compound & space group & case & functional & volume [Å³/atom] & lab value \\
\hline
hexagonal CHf2Sb & P63/mmc, hexagonal & - & AM05 & 16.8 & - \\
tetragonal Au4Mn & I4/m, tetragonal & - & BEEF-vdW & 18.0 & - \\
rhombohedral As4B2In5Sb3 & R3m, rhombohedral & - & DFT-PBEsol & 26.2 & - \\
CsLaSSe & R3m & - & PET-OMat-S (machine-learned potential) & 34.9 & - \\
Ba2AuSb & Fm-3m & - & SCAN & 34.9 & - \\
trigonal ordered Ga0.75Al0.25P0.5As0.5 & P3m1, trigonal & uniaxially strained by +1.6% along [1-100] & DFT-r2SCAN & 21.7 & - \\
monoclinic CaPd3Si6Sr2 & C2/m, monoclinic & - & DFT-PBEsol & 19.7 & - \\
triclinic ordered In0.5Ga1.5S2Te & P1, triclinic & - & PET-OMat-S (machine-learned potential) & 28.2 & - \\
spinel CdIn2O4 & Fd-3m & +2% biaxial strain in the (110) plane & DFT-PBEsol & 14.2 & unstrained CdIn2O4 (Fd-3m): volume = 13.75 Å³/atom (diffraction) \\
monoclinic BaHfS3 & C2/m, monoclinic & - & r2SCAN+SOC & 25.8 & - \\
AsP & P-3m1 & at 4 GPa & rVV10 & 20.9 & - \\
rhombohedral Au8F6S & R-3, rhombohedral & - & B3LYP+SOC & 18.2 & - \\
cubic GaPtV6 & Pm-3, cubic & - & r2SCAN+SOC & 13.5 & - \\
monoclinic ordered BiTa0.5Nb0.5O4 & P2, monoclinic & - & optPBE-vdW & 13.7 & - \\
rhombohedral Al4C3 & R-3m, rhombohedral & uniaxially strained by -3% along [1-100] & DFT-r2SCAN & 11.2 & unstrained Al4C3 (R-3m): volume = 11.42 Å³/atom (diffraction) \\
A15 IrMo3 & - & at 5 GPa & DFT-HSE06 & 14.9 & - \\